Calculated properties

Task: estimate the r²SCAN result for BaPbMn2O6 (P63/mmc).
Answer: volume per atom 12.3 Å^3/atom

Q: What does r2SCAN+D4 give for NbSiBr7Cl (C2/m)?
A: The computed minimum direct energy gap is 1.25 eV.

Q: What does r2SCAN+rVV10 give for LiCrS2 (R3m)?
A: The volume per atom is 17.1 Å^3/atom.
When LiCrS2 (P-3m1) is measured, the volume is 15.57 Å³/atom (diffraction).

Task: estimate the r²SCAN result for Ti3Cu2As4 (R-3m).
Answer: volume per atom 16.6 Å^3/atom

Task: estimate the r²SCAN result for FePd2Cd (I4/mmm).
Answer: net magnetic moment μ 0.94 Bohr magnetons per atom

Q: What does GGA-PBE give for Zr3B4S (R-3m)?
A: The calculated density is 6.00 g/cm3, the energy relative to competing phases is 79 meV per atom, the crystal binding energy relative to isolated atoms is 6.93 eV atom⁻¹ and the density of states at the Fermi level is 0.19 per eV per atom.

Q: What does r2SCAN+rVV10 give for MgMn2P2 (P4mm)?
A: The computed E_gap is 0.00 eV.

Q: What does GGA-PBE give for Ta6SnSb (Pm-3)?
A: The net magnetic moment μ is 0.00 Bohr magnetons per atom.

Q: What does r²SCAN give for Mn2Co5P (P4/mmm)?
A: The E_form is -0.20 eV atom⁻¹.

Task: estimate the GGA-PBE result for NaAlTe2 (I4/mcm).
Answer: net magnetic moment μ 0.00 Bohr magnetons per atom

Q: What does PBE+U give for LaCu3Fe4O12 (Im-3)?
A: The calculated density is 5.85 g/cm3.

Task: estimate the r²SCAN result for CsCo2ClF5 (Cc).
Answer: net magnetic moment μ 0.00 Bohr magnetons per atom